Rb2Hg3Se4 (C222)
functional: r2SCAN+rVV10
magnetization M: 0.0 Bohr magnetons per atom

BaAlO(BO3) (P3, no. 143)
functional: PBEsol, for one domain at 0 K
absolute c-axis piezoelectric strain coefficient d33: 52.4 pC/N

Au2BrCl (P4_2cm, no. 101)
functional: HSE06
calculated Eg: 2.7 eV

Hg3Al2S2Br4 (P-1, no. 2)
functional: r2SCAN+rVV10
volumetric mass density: 5.64 g/cm^3
decomposition energy ΔEd (compound minus competing phases): -9 meV atom⁻¹
crystal binding energy relative to isolated atoms: 2.86 eV per atom

sodium cadmium phosphide NaCdP (Pnma, no. 62)
functional: HSE06
V/N: 21 A^3/atom

cesium sodium telluride Cs3NaTe2 (Cmcm, no. 63), element: Cs
functional: PBEsol, harmonic
lowest non-acoustic phonon frequency at Γ using the PBEsol functional (negative values denote imaginary modes): 28 cm⁻¹
ω_max(Γ) (PBEsol, no NAC): 183 cm⁻¹
PBEsol-calculated frequency of the lowest-lying cell-doubling phonon (negative for an unstable mode): 14 cm⁻¹
largest imaginary phonon frequency from PBEsol (shown as negative, 0 if none): 0 cm⁻¹
ω_max (PBEsol phonons): 195 cm⁻¹
average phonon frequency (PBEsol): 69 cm⁻¹

PbV2O6 (C2/m)
functional: r2SCAN
hole effective mass in the heaviest direction: 11.38 mₑ
VB1–VB2 splitting at the VBM: 1.25 eV
smallest splitting between the lowest and next conduction bands near the conduction band minimum: 0.05 eV
smallest energy separation to the next band among states near the valence band maximum: 0.97 eV
n-type Nv*K*: 1.9

yttrium zinc silicide YZnSi (P6_3/mmc, no. 194)
functional: r2SCAN
formation energy per atom: -0.7 eV per atom

KNa2BP2 (Pnnm, no. 58)
functional: DD-RSH-CAM
calculated Eg: 3.4 eV

barium strontium iodide Ba2SrI6 (I4/mmm, no. 139)
functional: r2SCAN+rVV10
remark: without LO-TO splitting
maximum zone-center phonon frequency (no LO-TO splitting): 118 cm⁻¹

intermetallic LiZn2 (P6/mmm, no. 191)
functional: r2SCAN
magnetization M: 0.0 Bohr magnetons per atom

intermetallic CaPd2Sn (Fm-3m, no. 225), wavelength: 633, thickness: 10
functional: PBE
metric chroma (C*): 14
planar-surface αs: 38 %
luminous transmittance in daylight (10 nm film): 44 %
hyperbolic window width ΔE: 0.00 eV
reflectance difference between polarizations at 633 nm: 0 points

CaHf(H2PO2)6 (R-3)
functional: r2SCAN
formation energy per atom: -1.5 eV per atom

Ba(N3)2 (P21/m)
functional: PBE0
Eg (PBE0): 5.84 eV

intermetallic Zr2Cu (I4/mmm, no. 139)
functional: rev-vdW-DF2
V/N: 19 A^3/atom
lab value: volume = 19.33 Å³/atom (diffraction)

intermetallic Mg3PdAl5 (P-62m, no. 189)
functional: r2SCAN, for the best-conducting or the mean polarisation
energy of the lowest-lying plasmon mode for the most conducting or the mean polarization: 14.70 eV